{"compound": "TiCaF5", "space_group": "No. 15", "method": "r²SCAN+U", "volume per atom [Å^3/atom]": 15.0, "lab value": "volume 14.94 Å³/atom (293 K, diffraction)"}
{"compound": "Cr2Na3H9", "space_group": "No. 164", "method": "r2SCAN", "net magnetic moment μ [μ_B/atom]": 0.00}
{"compound": "W3TeSe5", "space_group": "No. 12", "method": "HSE06", "calculated min. direct gap [eV]": 1.67}
{"compound": "CsNa2Pb2Cl7", "space_group": "P4/mmm", "method": "HSE06 under pressure (with r²SCAN's cells and pressures)", "volume deformation potential aV of the smallest direct HSE06 gap [eV]": 3.56}
{"compound": "SiHBr3", "space_group": "No. 173", "method": "HSE06+D3", "volume per atom [Å^3/atom]": 28.8}
{"compound": "VTlCl3", "space_group": "No. 194", "method": "r2SCAN", "crystallographic density Dx [g/cm³]": 4.81, "ΔE vs. competing phases [meV/atom]": -31, "cohesive energy [eV atom⁻¹]": 3.66}
{"compound": "Be11SiB2C4", "space_group": "No. 156", "method": "HSE06", "calculated bandgap energy [eV]": 0.15}
{"compound": "LaRhPtGeSi", "space_group": "P4/nmm", "method": "r2SCAN", "heat of formation [eV atom⁻¹]": -1.11}
{"compound": "WVCl6", "space_group": "No. 148", "method": "r²SCAN+U", "crystallographic density Dx [g/cm³]": 4.10, "ΔE vs. competing phases [meV/atom]": 93}
{"compound": "FeAuC3N3", "space_group": "No. 2", "method": "r2SCAN", "calculated min. direct gap [eV]": 1.54}
{"compound": "Rh2AsSe3", "space_group": "P21", "method": "r²SCAN+rVV10", "net magnetic moment μ [μ_B/atom]": 0.00}
{"compound": "PdBe3B", "space_group": "R3m", "method": "r2SCAN", "net magnetic moment μ [μ_B/atom]": 0.00}
{"compound": "TbCsS2", "space_group": "No. 140", "method": "r2SCAN", "remark": "4f moments left out", "net magnetic moment μ [μ_B/atom]": 0.00}
{"compound": "TaYCa2O6", "space_group": "No. 14", "method": "r2SCAN", "bulk modulus B [GPa]": 153}
{"compound": "Ir3RhCo2Fe2", "space_group": "No. 123", "method": "r2SCAN", "heat of formation [eV atom⁻¹]": -0.05}
{"compound": "V3Ba2O9", "space_group": "No. 4", "method": "r2SCAN", "volume per atom [Å^3/atom]": 14.9, "lab value": "volume 14.70 Å³/atom (diffraction)"}